Calculated properties

Formula; Symmetry; System; Method; Remark; Result; lab value
2H-tungsten sulfoselenide; #186; -; r²SCAN; -; formation energy per atom -0.8 eV atom⁻¹; -
Zn4CrN4S; #82; -; r²SCAN+rVV10; -; net magnetization 0.0 μ_B/atom; -
intermetallic Pd5Bi2; #12; -; r²SCAN; -; formation energy per atom -0.3 eV atom⁻¹; -
lithium zinc gallium sulfide (LiZnGaS3); #8; -; r²SCAN+rVV10; -; atomic volume 20 Å^3/atom; -
half-Heusler ScNiSb; -; -; r²SCAN; -; "density 6.67 g/cc; energy relative to the most stable decomposition products -237 meV per atom; energy of cohesion 4.71 eV atom⁻¹"; -
tantalum niobium nitride (Ta7Nb12N20); #194; -; r²SCAN; -; formation energy per atom -1.3 eV atom⁻¹; -
Ba5As3O; #140; -; r²SCAN+rVV10; -; "highest magnetic moment on any atom 0.26 Bohr magnetons; net magnetization 0.00 T; energetic preference for ferromagnetism over the lowest-lying alternative ordering -5 meV per magnetic atom"; -
GdFeO3-type SRO; -; no spin; r²SCAN; -; atomic volume 12 Å^3/atom; SrRuO3 (Pnma): volume 12.08 Å³/atom (diffraction)
barium hafnium zirconium nitride (Ba2HfZrN4); #51; (001) slab; r²SCAN; on (001), C next to Ba, H to Ba and N; "activation barrier E_a for dissociative adsorption of CH4(g) calculated with the r2SCAN functional 0.38 eV; r2SCAN activation energy for dissociation of adsorbed CH4 0.51 eV; E_TS(CH4 dissociation, r²SCAN) 0.38 eV"; -
intermetallic Ru2TaSn; #139; -; r²SCAN; -; "shear modulus 107 GPa; Young's modulus 280 GPa"; -
langbeinite-type Rb2Mg2W3O12; -; -; r²SCAN; -; "self-trapping energy of the electron polaron 1.14 eV; electron polaron level depth (E_CBM − ε_pol) 2.71 eV; electron self-trapping energy at a metal or metalloid site 1.14 eV"; -
gadolinium titanium tantalate; #14; -; r²SCAN; -; "shear modulus 81 GPa; Young's modulus 210 GPa"; -
BiNb2O6; Pmc21; -; r²SCAN; -; atomic volume 14 Å^3/atom; -
potassium sodium tantalum oxide (KNaTa2O6); #146; -; r²SCAN; -; "density 6.91 g/cc; energy relative to the most stable decomposition products 14 meV per atom; energy of cohesion 6.39 eV atom⁻¹"; -
Bi2TiTeO8; #2; -; G0W0@r²SCAN (with r²SCAN's spin-orbit coupling added); -; "theoretical lowest direct G₀W₀ quasiparticle gap including SOC 3.91 eV; theoretical energy difference between the lowest direct and fundamental quasiparticle gaps (G₀W₀ including spin–orbit coupling) 0.43 eV"; -
K3Ir6Ge5Si; #44; -; r²SCAN; -; formation energy per atom -0.4 eV atom⁻¹; -
Hf2CCl2; #166; -; rev-vdW-DF2; -; net magnetization 0.0 μ_B/atom; -
cadmium zinc oxide (CdZn3O4); #31; -; an optimally tuned hybrid (PBE-based, with a spin-orbit correction); -; theoretical energy difference ΔE_g between the smallest direct and fundamental band gaps using the optimally tuned (OT) hybrid 0.00 eV; -
Sr4Ca6(O2)(PO4)6; P-3; -; r²SCAN; -; atomic volume 13 Å^3/atom; -
K12Hg2AsTe5; #166; neutral tellurium vacancy defect (VTe), Te-rich; r²SCAN+rVV10; -; formation energy E_f 3.8 eV; -
GdAgHg2Cd12S16; I-42m; -; r²SCAN+rVV10; -; formation energy per atom -0.8 eV atom⁻¹; -
titanium niobium gallium germanide (Ti3NbGaGe7); #44; (001) slab; the study of adsorption in BEEF-vdW (on RPBE's structures); -; "standard deviation of the hydrogen adsorption energy over the BEEF-vdW ensemble 0.08 eV; standard deviation of the nitrogen adsorption energy over the BEEF-vdW ensemble 0.31 eV; BEEF-vdW ensemble standard deviation of E_ads(H) − E_ads(N) 0.27 eV"; -
silver nickel fluoride (AgNiF3); #62; -; r²SCAN; -; "density 6.16 g/cc; energy relative to the most stable decomposition products -9 meV per atom; energy of cohesion 3.85 eV atom⁻¹"; -
intermetallic NiPt5GaAl; #123; -; r²SCAN; -; "density 16.47 g/cc; energy relative to the most stable decomposition products 11 meV per atom; energy of cohesion 5.53 eV atom⁻¹; density of states at the Fermi level 0.50 per eV per atom"; -
La8Ac3Cr4ThN20; P4; -; r²SCAN; -; formation energy per atom -1.4 eV atom⁻¹; -
intermetallic MnFeCo2; #225; (210) slab; r²SCAN; -; work function 4.1 eV; -
magnesium beryllium telluride (MgBe3Te4); #115; -; an optimally tuned hybrid (PBE-based); -; "optimally tuned short-range exact-exchange fraction 41.3 %; spatial spread of the Wannier orbital on which the hybrid functional is tuned 2.85 Å²"; -
Ba18NiHf8O36; I4/mmm; -; r²SCAN+U; -; atomic volume 16 Å^3/atom; -
L21 Fe2TaGa; -; (110) slab, no spin; r²SCAN+rVV10; -; work function 4.7 eV; -
Pd4Pt4Ga; I4/mmm; neutral Pt vacancy; r²SCAN; -; total magnetic moment change ΔM upon vacancy formation 0.00 Bohr magnetons; -
scandium niobium oxide (ScNb3O6); #182; -; r²SCAN; -; "density 5.87 g/cc; energy relative to the most stable decomposition products -42 meV per atom; energy of cohesion 6.98 eV atom⁻¹"; -
intermetallic YMg2Au; #63; (130) slab; r²SCAN; -; surface energy γ 1.0 J m⁻²; -